[r²SCAN] rhodium phosphate (space group Imma): highest polar longitudinal frequency = 1259 cm-1
[r²SCAN] Sr₄RhNbO₈ (space group Cmmm): static dielectric constant = 19.1
[r²SCAN] Mo₉Se₁₁ (space group P6₃/m), temp. 300 K: frequency below which heat is carried in 100 nm grains (50%) = 32 cm-1, frequency below which heat is carried in 100 nm grains (90%) = 62 cm-1
[r²SCAN] Zr₄GaC₂ (space group Cmcm): phonon energy below which half of the resistivity at 77 K lies = 17 meV
[r2SCAN with spin–orbit coupling] zinc zirconate (space group R3̄c), conduction electrons: highest power factor over relaxation time (300 K) = 5.3 ×10¹⁰ W/(m K² s), highest power factor over relaxation time (600 K) = 19 ×10¹⁰ W/(m K² s), highest power factor over relaxation time (900 K) = 38 ×10¹⁰ W/(m K² s)
[r²SCAN] Fe₂AlGe (space group Fm3̄m): magnetic moment = 0.00 μB per atom
[r2SCAN+rVV10] Cs₂Au₂TiTe₄ (space group C222), temp. 300 K: frequency below which heat is carried (50%) = 17 cm-1, frequency below which heat is carried (90%) = 35 cm-1
[r2SCAN+U] lanthanum cobalt manganite (space group R3̄), temp. 600 K: lattice thermal conductivity = 1.5 W/(m K), isotopically pure lattice thermal conductivity = 1.5 W/(m K), lattice thermal conductivity in 100 nm grains = 1.4 W/(m K), lattice thermal diffusivity = 0.44 mm²/s, isochoric heat capacity = 3.31 MJ/(m³ K), heat capacity weighted anharmonic linewidth percent of frequency = 7.7
[HSE06 with spin–orbit coupling] Ag₂SnTeSe₂ (space group Cmc2₁): undoped Seebeck coefficient (600 K) = -404 μV/K, undoped Seebeck coefficient (900 K) = -269 μV/K
[HSE06 with spin–orbit coupling] alpha-zinc phosphate, p-type conduction: Seebeck coefficient at 300 K (doping 1e+18 per cm³) = 676 μV/K, Seebeck coefficient at 300 K (doping 1e+19 per cm³) = 478 μV/K, Seebeck coefficient at 300 K (doping 1e+20 per cm³) = 282 μV/K, Seebeck coefficient at 300 K (doping 1e+21 per cm³) = 107 μV/K
[r²SCAN] LaPd (space group Cmcm): rms displacement at 298 K (La, a) = 0.112 Å, rms displacement at 298 K (La, b) = 0.120 Å, rms displacement at 298 K (La, c) = 0.129 Å, rms displacement at 298 K (Pd, a) = 0.138 Å, rms displacement at 298 K (Pd, b) = 0.133 Å, rms displacement at 298 K (Pd, c) = 0.126 Å
[r2SCAN with spin–orbit coupling] La6MoO12 (space group R-3), electrons (remark: The electrons are so heavy that they may hop rather than move in bands, which the calculation assumes): Seebeck coefficient at 600 K (doping 1e+18 per cm³) = -784 μV/K, Seebeck coefficient at 600 K (doping 1e+19 per cm³) = -585 μV/K, Seebeck coefficient at 600 K (doping 1e+20 per cm³) = -386 μV/K, Seebeck coefficient at 600 K (doping 1e+21 per cm³) = -183 μV/K
[r²SCAN] Ba₂CdB₆O₁₂ (space group R3̄): energy above hull = 0.0 meV/atom, cohesive energy = 6.34 eV/atom, density = 4.18 g/cm³
[HSE06 with spin–orbit coupling] Cu2InGaTe4 (space group I-42m): undoped carriers of each sign (300 K) = 4e+13 per cm³, undoped carriers of each sign (600 K) = 5.2e+16 per cm³, undoped carriers of each sign (900 K) = 7.7e+17 per cm³
[r²SCAN] silver plumbite (space group C2/c): volume = 17.7 Å³ per atom; vs experimental value: volume = 17.30 Å³/atom (diffraction)
[r²SCAN] AgZnGaF₆ (space group P3̄1c): electronic permittivity = 2.34, ionic permittivity = 3.86, refractive index = 1.53, birefringence = 0.028, reflectance below the gap = 0.044, electronic polarisability = 9.01 Å³ per formula unit